We ran r2SCAN+rVV10 on monoclinic K2NaBiCl6 (P21/c) and found that its mean atomic volume is 28.1 Å³/atom. When tetragonal Zr3TaFe4 (P4/mmm) is calculated with r2SCAN, the mean atomic volume is 15.6 Å³/atom. When triclinic Pd3(AsO4)2 (P-1) is calculated with r2SCAN, the mean atomic volume is 14.2 Å³/atom. We ran r2SCAN+rVV10 on monoclinic Y8As4Se3 (C2/m) and found that its mean atomic volume is 25.2 Å³/atom. We ran r2SCAN on monoclinic Zr2AuGa2 (C2/m) and found that its mean atomic volume is 18.7 Å³/atom. We ran r2SCAN+U on LiWP2O7 (P21) and found that its mean atomic volume is 12.7 Å³/atom. When La3In3Ga (C2/m) is calculated with r2SCAN, the mean atomic volume is 29.8 Å³/atom. When SrScBi (I4/mmm) is calculated with r2SCAN+rVV10, the mean atomic volume is 31.4 Å³/atom. When triclinic Y4FeGa (P-1) is calculated with r2SCAN, the mean atomic volume is 26.3 Å³/atom. When tetragonal BaAu4Al4 (P42/nmc) is calculated with r2SCAN, the mean atomic volume is 20.4 Å³/atom. We ran r2SCAN on hexagonal LaSF (lanthanum fluorosulfide) (P63/mmc) and found that its mean atomic volume is 23.5 Å³/atom. As measured, LaSF (P4/nmm) has a volume of 18.96 Å³/atom (diffraction). When tetragonal NaBiWMoO8 (I-4) is calculated with r2SCAN, the mean atomic volume is 13.2 Å³/atom. When monoclinic CrHBr4 (C2/c) is calculated with r2SCAN+U+rVV10, the mean atomic volume is 28.0 Å³/atom. When KScIn2Cl6 (R-3) is calculated with r2SCAN+rVV10, the mean atomic volume is 29.2 Å³/atom. We ran r2SCAN+rVV10 on monoclinic C9H7N3O (C2/c) and found that its mean atomic volume is 9.5 Å³/atom. When tetragonal Ti5CuSb2 (I4/mcm) is calculated with r2SCAN, the mean atomic volume is 17.4 Å³/atom. We ran r2SCAN on orthorhombic V2Pd6Zn (Fmmm) and found that its mean atomic volume is 14.6 Å³/atom. We ran r2SCAN on rhombohedral BaSc2Pt9 (R-3m) and found that its mean atomic volume is 18.3 Å³/atom. We ran r2SCAN on hexagonal ZnGa3Al3 (P63/m) and found that its mean atomic volume is 16.6 Å³/atom. When hexagonal Ba3YPd2O9 (P63/mmc) is calculated with r2SCAN, the mean atomic volume is 14.7 Å³/atom. When Ag2Au4Zn5 (P2/m) is calculated with r2SCAN, the mean atomic volume is 16.4 Å³/atom. We ran r2SCAN+rVV10 on tetragonal Sr2Pd3InSb4 (P-4m2) and found that its mean atomic volume is 24.3 Å³/atom. We ran r2SCAN on YCuIn3 (I4mm) and found that its mean atomic volume is 22.6 Å³/atom. When HfPtCuGa (F-43m) is calculated with r2SCAN, the mean atomic volume is 15.6 Å³/atom.